Simulation summary

compound & space group & system & measured & method & remark & result \\
\hline
ordered GaTe$_{0.5}$Se$_{0.5}$ & R3m, No. 160 & two-dimensional structure, 3 layers & - & LDA & doubtful & E$_{vac}$ − E$_{CBM}$ 4.05 eV \\
r-boron nitride & - & two-dimensional structure, 3 layers & - & LDA & doubtful & VBM depth below vacuum 5.84 eV \\
InGaO$_{3}$ & R3m, No. 160 & - & InGaO3 (P63/mmc): volume 11.42 Å³/atom (diffraction) & MACE-MPA-0 (machine-learned potential) & - & volume 12.0 A^3/atom \\
Ag$_{3}$ClF$_{2}$ & I4/mmm, No. 139 & - & - & PBE & doubtful: the cell is unstable against strain in DFT & bulk modulus 49 GPa \\
(110)-oriented zincblende gallium phosphide surface & - & 3.9 Å film & surface energy 1.5 J/m² (single crystal, (110) face, indentation bend fracture) & PET-OMat-S (machine-learned potential) & - & surface energy 0.58 J m⁻² \\
BeNi & Pm-3m & (110) surface, 7.3 Å film & - & PBEsol & - & avg. NN distance r$_{NN}$ 2.216 angstrom; distance between the top and bottom atomic planes of the slab 5.580 angstrom; minimum distance between any two atoms 2.195 angstrom \\
pyrite-type zinc diselenide & Pa-3, No. 205 & neutral Se antisite on the Zn site (SeZn), 24-atom cell, Zn-rich & - & vdW-DF & - & E$_{f}$ 3.77 eV \\
CdZn3O4 & Cm & - & - & MACE-MPA-0 (machine-learned potential) & - & bulk modulus 114 GPa \\
Al6Ga2PAs7 & Cm & - & - & MACE-MPA-0 (machine-learned potential) & - & longitudinal acoustic velocity (polycrystalline average) 5.790 km/s; polycrystalline shear wave velocity 3.054 km/s; Θ$_{D}$ (elastic) 356.9 K \\
(001)-oriented baddeleyite titanium dioxide surface & - & 7.5 Å film & TiO2 (P42/mnm): ionisation energy 7.57 eV (single crystal, (001) face, UPS work function plus XPS valence-band edge) & LDA & - & VBM depth below vacuum 7.95 eV \\
CdAs & - & (010)-oriented film, about 8 Å thick & - & PBEsol & - & VBM depth below vacuum 4.63 eV \\
(001)-oriented AuBe surface & P2$_{1}$3, No. 198 & 11.6 Å film & - & SevenNet-l3i5 (machine-learned potential) & - & surface energy 0.82 J m⁻² \\
GaAl & R-3m & (10-10) surface, 10.0 Å film & - & PBEsol & - & work function 4.16 eV \\
InGaAlN3 & P3m1 & neutral N vacancy (next to 1 Ga and 3 In), 36-atom cell & - & PBEsol & - & mean radial shift ⟨Δr⟩ of the defect's first neighbours (negative if inward) -0.086 angstrom; displacement d$_{max}$ of the most displaced host atom 0.164 angstrom \\
ordered Hf$_{0.25}$Ti$_{0.75}$Si & Pm, No. 6 & - & - & PBE+rVV10L & - & density of electronic states g(E) within roughly 0.4 eV on either side of the Fermi level 0.395 states/eV per atom \\
Ti4SnGeO12 & C222 & - & - & r²SCAN & doubtful: it includes the strain energy of another functional's geometry & mixing energy relative to Ti$_{2}$SnO$_{6}$ and Ti$_{2}$GeO$_{6}$ in the C222 structure 2.892 meV/atom \\